TlCuHfSe3 [Cmcm, orthorhombic] by r²SCAN+rVV10 -> magnetic moment 0.00 μ_B/atom
stannite Cu2CdSnSe4 [I-42m] by r²SCAN+rVV10 -> volume per atom 24.2 Å3/atom; vs lab value: volume = 24.26 Å³/atom (diffraction)
Mn3Ni12Sb [P4/mmm] by r2SCAN -> theoretical band gap Eg 0.00 eV
HfTi4B5 [I4/m, tetragonal] by r2SCAN -> magnetic moment 0.00 μ_B/atom
AgCd2GaO4 [I-42m] by r2SCAN -> volume per atom 14.8 Å3/atom
(104) Ti5Zn2Al surface [P4/mmm, tetragonal] by r2SCAN -> WF 4.36 eV
In3AsTe3 [Cm, monoclinic] by r²SCAN+rVV10 -> K0 33 GPa
manganochromite (MnCr2O4) by r2SCAN -> energy of the FM state above the lowest magnetic order (collinear or noncollinear) 48 meV per magnetic atom
Mg4Mo2O9 [P-3c1, trigonal] by HSE06 -> formation energy from the elements -2.35 eV atom⁻¹
CoIn3 [P42/mnm, tetragonal] by r²SCAN+rVV10 -> K0 88 GPa
Ca4In2N [I41/amd] by r2SCAN -> formation energy from the elements -0.80 eV atom⁻¹
(-111) NbSb7F40 surface [P-1, triclinic] by r²SCAN+rVV10 -> ionization potential 10.80 eV
BeAl2SiN4 [I-42m, tetragonal], carriers: electrons by a thermal average over PBEsol's bands (fitted to HSE06's) -> electron conductivity mass m*c from the HSE06 band structure 0.369 m₀
Sn2Sb2Se5 [Pnma, orthorhombic] by HSE06 -> theoretical minimum direct band gap 0.96 eV, theoretical band gap in the presence of spin-orbit coupling 0.81 eV
(101) Y12Cu5Sb surface [Immm, orthorhombic] by PBEsol -> E_surf 1.07 J/m2
AgZn2InTe4 [I-42m, tetragonal] by HSE06+D3 -> theoretical minimum direct band gap 1.66 eV, theoretical band gap in the presence of spin-orbit coupling 1.38 eV, density ρ 6.01 g cm⁻³, energy above the lowest-energy combination of other phases 8 meV atom⁻¹
CuBe2GaS4 [I-42m, tetragonal] by r²SCAN+rVV10 -> K0 95 GPa
Mg3Ag6Ga [P4mm, tetragonal] by r2SCAN -> density ρ 7.45 g cm⁻³, energy above the lowest-energy combination of other phases 33 meV atom⁻¹, cohesive energy Ec 2.63 eV atom⁻¹, N(EF) 0.28 per eV per atom
Dy2InGe2 [P4/mbm, tetragonal] by r2SCAN -> G-modulus 36 GPa, Young's modulus 94 GPa
pyrochlore Sm2Sn2O7, neutral O vacancy defect by HSE06 (remark: 4f moments left out) -> change in net magnetic moment per vacancy 0.00 μB
NbIrB3 [Cmcm], (131) surface by the study of adsorption in HSE06+D4 (starting from r²SCAN's structures) -> H adsorption energy (HSE06+D4) -0.57 eV
TlAsO2 [Cc, monoclinic] by DD-r²SCANH with spin-orbit coupling -> theoretical band gap Eg 3.80 eV
UGeTe4 [Cmc21] by r²SCAN+rVV10 -> volume per atom 32.3 Å3/atom
Hg3TeS2 [Imm2] by r²SCAN+rVV10 -> K0 53 GPa